Computed values

Q: What does DFT (LDA) give for ordered In0.5Ga0.5SeI (Cm, No. 8) (remark: without LO-TO splitting)?
A: The highest optical phonon frequency at Γ is 260 cm⁻¹.

Q: What does optB86b-vdW give for F (C2/m, No. 12) (pressure: 1.5 GPa) (remark: without LO-TO splitting)?
A: The highest optical phonon frequency at Γ is 955 cm⁻¹.

Task: estimate the DFT (PBEsol) result for LiSc2TaO6 (R3, No. 146) (remark: without LO-TO splitting).
Answer: highest optical phonon frequency at Γ 734 cm⁻¹

Task: estimate the DFT (PBEsol) result for Y2In2GaN5 (R-3m, No. 166) (under biaxial strain of -2.25% in the (10-10) plane) (remark: without LO-TO splitting).
Answer: highest optical phonon frequency at Γ 597 cm⁻¹

Q: What does optB88-vdW give for TeSe2 (C2/m, No. 12) (+1% strain applied along the [001] axis) (remark: without LO-TO splitting)?
A: The highest optical phonon frequency at Γ is 175 cm⁻¹.

Task: estimate the PET-OMat-S (machine-learned potential) result for Mg3ZnCd (Imm2) (at 0.5 GPa) (remark: without LO-TO splitting).
Answer: highest optical phonon frequency at Γ 272 cm⁻¹

Task: estimate the hybrid DFT (HSE06) result for Ga3PN2 (Cmc21) (on the lattice of Ga3AsN2) (remark: without LO-TO splitting).
Answer: highest optical phonon frequency at Γ 599 cm⁻¹

Task: estimate the PET-OMat-S (machine-learned potential) result for NiCu7 (Fm-3m) (remark: without LO-TO splitting).
Answer: highest optical phonon frequency at Γ 260 cm⁻¹

Q: What does DFT (PBEsol) give for CN (Pnnm, No. 58) (remark: without LO-TO splitting)?
A: The highest optical phonon frequency at Γ is 1330 cm⁻¹.
Experiment gives CN (Pbca) a highest zone-centre phonon of 2340 cm⁻¹ (20 K, Raman spectroscopy).

Task: estimate the DFT (PBEsol) result for ordered HgSe0.8Te0.2 (R3m, No. 160) (+1.2% strain applied along the [0001] axis) (remark: without LO-TO splitting).
Answer: highest optical phonon frequency at Γ 172 cm⁻¹

Task: estimate the DFT (PBEsol) result for BaSrScNbO6 (Cm, No. 8) (remark: without LO-TO splitting).
Answer: highest optical phonon frequency at Γ 798 cm⁻¹

Task: estimate the MACE-MPA-0 (machine-learned potential) result for EuOCl (R-3m) (remark: without LO-TO splitting).
Answer: highest optical phonon frequency at Γ 365 cm⁻¹

Task: estimate the DFT (r2SCAN) result for NiSiO3 (R-3, No. 148) (-1.5% strain applied along the [0001] axis) (remark: without LO-TO splitting).
Answer: highest optical phonon frequency at Γ 799 cm⁻¹

Q: What does PET-OMat-S (machine-learned potential) give for Ni6BSn2 (Fm-3m, No. 225) (remark: without LO-TO splitting)?
A: The highest optical phonon frequency at Γ is 622 cm⁻¹.

Task: estimate the DFT (r2SCAN) result for SrClBr (R-3m) (remark: without LO-TO splitting).
Answer: highest optical phonon frequency at Γ 176 cm⁻¹

Task: estimate the DFT (PBEsol) result for ordered Hg0.8Zn0.2S0.8Se0.2 (R3m, No. 160) (at the lattice parameters of Cd4ZnS4Se) (remark: without LO-TO splitting).
Answer: highest optical phonon frequency at Γ 319 cm⁻¹

Task: estimate the r2SCAN+rVV10 result for SnZr3STe7 (P3m1, No. 156) (ε_biax = -3.6% in the (0001) plane, all other strains zero) (remark: without LO-TO splitting).
Answer: highest optical phonon frequency at Γ 290 cm⁻¹

Q: What does DFT (PBEsol) give for Na2CdSiSe2Te2 (C2, No. 5) (at the lattice parameters of Ag2CdSiSe2Te2) (remark: without LO-TO splitting)?
A: The highest optical phonon frequency at Γ is 435 cm⁻¹.

Task: estimate the hybrid DFT (HSE06) result for La2Rh3Ge (R-3m, No. 166) (under biaxial strain of -4.5% in the (0001) plane) (remark: without LO-TO splitting).
Answer: highest optical phonon frequency at Γ 279 cm⁻¹

Q: What does MACE-MPA-0 (machine-learned potential) give for Pb3Sc4O9 (R-3, No. 148) (at the lattice parameters of Ba3Sc4O9) (remark: without LO-TO splitting)?
A: The highest optical phonon frequency at Γ is 643 cm⁻¹.

Q: What does hybrid DFT (HSE06) give for Ga2S2Se (Cc, No. 9) (under biaxial strain of -1% in the (001) plane) (remark: without LO-TO splitting)?
A: The highest optical phonon frequency at Γ is 404 cm⁻¹.

Task: estimate the DFT (PBEsol) result for GdTaO4 (P2/c, No. 13) (under biaxial strain of -2% in the (001) plane) (remark: without LO-TO splitting).
Answer: highest optical phonon frequency at Γ 809 cm⁻¹

Task: estimate the DFT (PBEsol) result for MgZn4Se5 (I-4m2) (-3% biaxial strain in the (001) plane) (remark: without LO-TO splitting).
Answer: highest optical phonon frequency at Γ 350 cm⁻¹

Task: estimate the DFT (r2SCAN) result for AgGaSe2 (P-4m2, No. 115) (remark: without LO-TO splitting).
Answer: highest optical phonon frequency at Γ 266 cm⁻¹
In the lab, AgGaSe2 (I-42d) shows a highest zone-centre phonon of 252.1 cm⁻¹ (polarised infrared spectroscopy).